{"compound": "Sc2S2Se", "space_group": "I-4m2", "method": "MACE-MPA-0 (machine-learned potential)", "average volume per atom [Å^3/atom]": 24.4}
{"compound": "ordered WS1.25Se0.75", "space_group": "P3m1", "method": "PBE+D3(BJ)", "average volume per atom [Å^3/atom]": 18.3}
{"compound": "ordered PbSe0.5Te0.5", "space_group": "Pmc2_1", "method": "PBEsol", "average volume per atom [Å^3/atom]": 32.1}
{"compound": "FeCo", "space_group": "P-6m2", "system": "+2% uniaxial strain along [0001]", "observed": "unstrained FeCo (Pm-3m): volume 11.66 Å³/atom (diffraction)", "method": "PET-OMAD-S (machine-learned potential)", "average volume per atom [Å^3/atom]": 9.9}
{"compound": "ordered Ge0.5Si4.5C2", "space_group": "Cm", "system": "+1.5% biaxial strain in the (100) plane", "method": "GFN1-xTB (tight binding)", "average volume per atom [Å^3/atom]": 15.8}
{"compound": "Li6In5Al", "space_group": "P3m1", "method": "PBE", "average volume per atom [Å^3/atom]": 19.6}
{"compound": "rock-salt PbTe", "space_group": "Fm-3m", "observed": "volume 33.90 Å³/atom (diffraction)", "method": "PBEsol", "average volume per atom [Å^3/atom]": 33.2}
{"compound": "CuAlF4", "space_group": "Cmmm", "method": "SevenNet-l3i5 (machine-learned potential)", "average volume per atom [Å^3/atom]": 12.5}
{"compound": "AgCu3Br4", "space_group": "P-43m", "system": "+1% biaxial strain in the (001) plane", "method": "CHGNet 0.3.0+D3(BJ) (machine-learned potential)", "average volume per atom [Å^3/atom]": 23.7}
{"compound": "rock-salt InN", "space_group": "Fm-3m", "observed": "InN (P63mc): volume 15.39 Å³/atom (diffraction)", "method": "r²SCAN", "average volume per atom [Å^3/atom]": 12.6}
{"compound": "rutile GeO2", "space_group": "P4_2/mnm", "system": "+1.5% biaxial strain in the (001) plane", "observed": "unstrained GeO2 (P42/mnm): volume 9.21 Å³/atom (diffraction)", "method": "PBEsol+D3(BJ)", "average volume per atom [Å^3/atom]": 9.6}
{"compound": "GaSr2SbO6", "space_group": "Fm-3m", "method": "MACE-MPA-0 (machine-learned potential)", "average volume per atom [Å^3/atom]": 12.7}